Computed values

Within PBEsol with its own U and V, calcite-type vanadium(III) borate (R$\bar{3}$c) (on the r2SCAN+U structure) is found to have a local spin moment on V of 1.61 μB.

Within B3LYP, wurtzite-stannite CZSiS is found to have a unit cell dimension a of 7.466 Å, a lattice parameter b of 6.589 Å and a c-axis lattice parameter of 6.241 Å. Experiment gives Cu2ZnSiS4 (Pmn21) a = 7.437, b = 6.4, c = 6.139 Å (296 K, diffraction, on the paper's own axes).

Within B3LYP, diopside (calcium magnesium disilicate) is found to have an electronic dielectric constant of 2.74.

Within r2SCAN0, rubidium-intercalated graphite (RbC$_8$) is found to have a unit cell dimension a of 4.927 Å, a lattice parameter b of 8.532 Å and a c-axis lattice parameter of 22.578 Å. Experimentally, it has a = 4.94, c = 22.73 Å (KC8 type, on the paper's own axes).